DFT results

- La3HfSb5 (P63/mcm): r2SCAN+rVV10 shear modulus μ 38 GPa, Young's modulus E 96 GPa
- Hf12TiN7 (R-3), N self-interstitial (N_i): r2SCAN N binding energy (one added atom) 4.14 eV, volume occupied by a single inserted N atom 0.0 Å3, change in total cell magnetisation on addition of one nitrogen atom 0.00 Bohr magnetons
- Hf3Cu4 (I4/mmm): r2SCAN mass per unit volume 11.82 g cm⁻³, E_hull (compound itself excluded from the hull) 38 meV atom⁻¹, E_coh per atom 5.13 eV per atom, DOS at EF 0.37 per eV per atom
- vanadomalayaite (CaVSiO5): r2SCAN+U decomposition energy per O2 released 4.34 eV per molecule, mass of O2 liberated in step 1 per unit mass of starting material 3.6 %
- Sc2BiO (P4/nmm): r2SCAN+rVV10, for its lowest face surface energy γ 0.72 J m-2, workfunction ϕ 3.28 eV
- Y2GaTe (P63/mmc): r2SCAN+rVV10 atomic volume 27.9 A^3/atom
- (110)-oriented Ag3NbTe2Se2 surface (Cmm2): the study of adsorption in HSE06+D4 (starting from r2SCAN+rVV10's structures) HSE06+D4 adsorption energy of hydrogen 1.07 eV
- (010)-oriented Ag2MgSiSe4 surface (Pc): r2SCAN+rVV10 ionization energy 5.85 eV
- Sc2SiSe (I41/amd): HSEsol calculated Eg 0.00 eV
- Sr4CaO5 (R-3m): HSE06 E_form -2.79 eV per atom
- HfAuAl (P-6m2): r2SCAN incompressibility 146 GPa
- Sc5ZrCo4 (P4/mmm), elements: metals: r2SCAN ΔE for the lowest-energy site swap of two unlike atoms -0.09 eV
- La6MgCo2 (Immm): r2SCAN E_form -0.04 eV per atom
- (210)-oriented MgB4 surface (Pnma): HSE06, as a correction to r2SCAN+rVV10 (remark: about 1.6 eV less on a face of like energy) HSE06 ionization potential of the most stable surface 3.85 eV, depth of the HSE06 conduction band minimum below the vacuum level 3.18 eV
- Er2MgTe4 (Fd-3m): r2SCAN+rVV10 (remark: 4f levels left out) calculated Eg 1.01 eV
- LaFeNi8Ge4 (I4/mcm): r2SCAN mass per unit volume 8.53 g cm⁻³, E_hull (compound itself excluded from the hull) 42 meV atom⁻¹, E_coh per atom 4.74 eV per atom, DOS at EF 0.67 per eV per atom
- BiF3 (Pnma), no spin: r2SCAN atomic volume 13.9 A^3/atom; vs observed: BiF3 (Fm-3m): volume 12.10 Å³/atom (295 K, diffraction)
- GdB2 (P6/mmm): r2SCAN magnetic moment 2.47 μB/atom
- GaZr4N3 (P63/mmc): r2SCAN+rVV10 calculated Eg 0.00 eV
- Mg8Pb (I4/mmm): r2SCAN elongation of the equilibrium morphology 1.01, flatness of the Wulff construction 1, weighted surface energy γ̄ (Wulff shape) 0.57 J m-2, formation energy of a 5 nm nanoparticle 0.083 eV per atom, equilibrium crystal shape (ECS) sphericity Ψ 0.89, A({001})/A_total from the Wulff construction 3.2 %
- Tl2Ru2O7 (Fd-3m), neutral O-site vacancy (V_O): r2SCAN net moment change per monovacancy (ΔM_vac) 0.00 Bohr magnetons
- Ca2CdN2 (I4/mmm): r2SCANh calculated Eg 0.88 eV
- Mg15PbSn16P32 (I-4): r2SCANh atomic volume 25.2 A^3/atom
- alpha-Ge: HSEsol E_form 0.00 eV per atom
- ErWB4 (Pbam): HSE06 (remark: 4f levels left out) calculated Eg 0.42 eV
- Ba3MgO (Pm-3m): r2SCAN+rVV10 atomic volume 34.5 A^3/atom
- CuBC4N4 (P-43m): r2SCAN+rVV10 shear modulus μ 6 GPa, Young's modulus E 18 GPa
- KGd(CO3)2 (Pmc21): r2SCAN E_form -2.27 eV per atom
- Hf4GaC2 (P63/mmc): r2SCAN E_form -0.79 eV per atom
- HfTe3 (P21/m), compare: mixture: BEEF-vdW against the same mixture relaxed again formation energy from competing phases (BEEF-vdW) 26 meV atom⁻¹
- (01-12)-oriented Pr2TeS surface (R3m): r2SCAN (remark: on the Pr side of (01−12), with the saddle 0.14 eV below the gas) Ea(H2(g) dissociative adsorption, r2SCAN) 0 eV
- PtGaSn (F-43m): r2SCAN E_form -0.54 eV per atom